cubic HfSiO4 [#216]; LAK (remark: without LO-TO splitting); highest phonon wavenumber at q = 0 (without LO–TO splitting): 1099 1/cm [expt.: HfSiO4 (I41/amd): highest zone-centre phonon = 1022 cm⁻¹ (powder, Raman spectroscopy)]
BeO [P42/mnm], -2% biaxial strain in the (001) plane; DFT-PBEsol (remark: without LO-TO splitting); highest phonon wavenumber at q = 0 (without LO–TO splitting): 975 1/cm [expt.: unstrained BeO (bromellite, P63mc): highest zone-centre phonon = 1097 cm⁻¹ (Raman)]